Computed values

When monoclinic Ag2Al2SeS3 [C2] is calculated with DFT (r2SCAN), the mean atomic volume is 22.0 Å^3/atom.

We ran r²SCAN+rVV10 on cubic Ag3VSe4 [P-43m] and found that its mean atomic volume is 28.2 Å^3/atom.

We ran r²SCAN+rVV10 on orthorhombic MgGe2Te3 [Immm] and found that its mean atomic volume is 26.3 Å^3/atom.

We ran DFT (r2SCAN) on orthorhombic Dy2S3 (dysprosium(III) sulfide) [Pnma] and found that its mean atomic volume is 21.5 Å^3/atom. Experimentally, it has a volume of 21.38 Å³/atom (diffraction).

We ran DFT (r2SCAN) on RbAu(SeO4)2 [C2/m] and found that its mean atomic volume is 15.8 Å^3/atom. As measured, it has a volume of 15.55 Å³/atom (diffraction).

We ran DFT (r2SCAN) on orthorhombic LaGaOSe2 [Pca21] and found that its mean atomic volume is 22.1 Å^3/atom.

When Ca5CuO6 [C2/m] is calculated with DFT (r2SCAN), the mean atomic volume is 13.1 Å^3/atom.

We ran DFT (r2SCAN) on orthorhombic BaAg2SiS4 [I222] and found that its mean atomic volume is 23.2 Å^3/atom.

When monoclinic Y3IrO7 [P21/m] is calculated with DFT (r2SCAN), the mean atomic volume is 12.7 Å^3/atom.

When trigonal La2O2(CN2) (lanthanum dioxymonocyanamide) [P-3m1] is calculated with DFT (r2SCAN), the mean atomic volume is 16.6 Å^3/atom.

When monoclinic MgSn(SO4)2 [C2/m] is calculated with DFT (r2SCAN), the mean atomic volume is 13.1 Å^3/atom.

When orthorhombic CoFeTa4O12 [Cmmm] is calculated with r²SCAN+U, the mean atomic volume is 11.6 Å^3/atom.

When CsKHfO3 [Cmcm] is calculated with DFT (r2SCAN), the mean atomic volume is 19.9 Å^3/atom.

We ran r²SCAN+rVV10 on tetragonal SrSbSe2F [P4/nmm] and found that its mean atomic volume is 23.9 Å^3/atom.

When cubic BaLaMgNbO6 [F-43m] is calculated with DFT (r2SCAN), the mean atomic volume is 13.0 Å^3/atom.

We ran r²SCAN+rVV10 on tetragonal KSn2Cl5 [I4/mcm] and found that its mean atomic volume is 26.9 Å^3/atom.